| formula | symmetry | method | result | experiment |
|---|---|---|---|---|
| LiN3 | C2/m, #12 | RPBE | elastic constant C33 127 GPa; elastic constant C44 5.3 GPa; elastic constant C66 7.8 GPa | - |
| K2Si2O5 | Cc, #9 | rVV10 | mean atomic volume 15.4 Å³/atom | volume 15.15 Å³/atom (150 K, diffraction) |